Calculated properties

HSE06 hybrid DFT run on AgInTe2 [I-42d, tetragonal], under biaxial strain of -0.5% in the (100) plane finished: calculated band gap = 0.99 eV; vs measured: unstrained AgInTe2 (chalcopyrite, I-42d): band gap 0.95 eV
AM05 run on β-BW, ε_[010] = -1.6%, uniaxial finished: calculated band gap = 0.00 eV; vs measured: unstrained BW (β, orthorhombic Bf CrB-type, Cmcm): band gap 0 eV (metallic, no gap)
DFT (PBEsol) run on epsilon-FeSi [P2_13, cubic] (remark: doubtful: the gap is so narrow that the bands may be crossed or inverted) finished: calculated band gap = 0.13 eV; vs measured: band gap 0.07 eV (cubic B20, single crystal, infrared reflectivity)
DFT (PBEsol) run on Au2Nb [Immm, orthorhombic] finished: calculated band gap = 0.00 eV